{"compound": "omega-titanium", "method": "PET-OMAD-S (machine-learned potential)", "volume [Å³ per atom]": 16.5, "observed": "Ti (P63/mmc): volume = 17.66 Å³/atom (diffraction)"}
{"compound": "PbZnSSe", "space_group": "P3m1", "system": "+1.5% axial strain in the [1-100] direction", "method": "PBE+D3(BJ)", "lattice constant a [Å]": 3.957, "lattice constant c [Å]": 15.14, "density [g/cm³]": 6.271, "mean distance to the nearest neighbour [Å]": 2.556, "shortest distance from Se to its first shell of neighbours [Å]": 2.763, "longest distance from Se to its first shell of neighbours [Å]": 2.815}
{"compound": "MnFeNi6", "space_group": "P4/mmm", "system": "-1.5% equibiaxial strain in (110)", "method": "PET-OMat-S (machine-learned potential)", "energy relative to the unstrained cell [meV/atom]": 5.797, "mean in-plane stress, positive in tension [GPa]": -5.586}
{"compound": "rhombohedral barium metatitanate", "space_group": "R3m", "system": "+2% equibiaxial strain in (0001)", "method": "MACE-MPA-0 (machine-learned potential)", "energy relative to the unstrained cell [meV/atom]": 8.916, "mean in-plane stress, positive in tension [GPa]": 5.004}
{"compound": "SiSI2", "space_group": "C2/m", "method": "vdW-DF", "density of states within about 0.2 eV of the Fermi level [states/eV per atom]": 0.552}
{"compound": "perovskite caesium cadmium fluoride", "system": "+2.4% axial strain in the [001] direction", "method": "CHGNet 0.3.0+D3(BJ) (machine-learned potential)", "volume [Å³ per atom]": 18.7}
{"compound": "Sn4AsF4Cl", "space_group": "Cm", "system": "P = 4.5 GPa", "method": "hybrid DFT (HSE06)", "calculated smallest direct gap [eV]": 0.480}
{"compound": "lanthanum orthoniobate", "space_group": "P-4m2", "method": "DFT-PBE", "calculated band gap [eV]": 1.36, "observed": "LaNbO4 (C2/c): optical gap = 4.35 eV (from a fit that allows for excitons, at an unstated temperature, by diffuse reflectance, on a powder)"}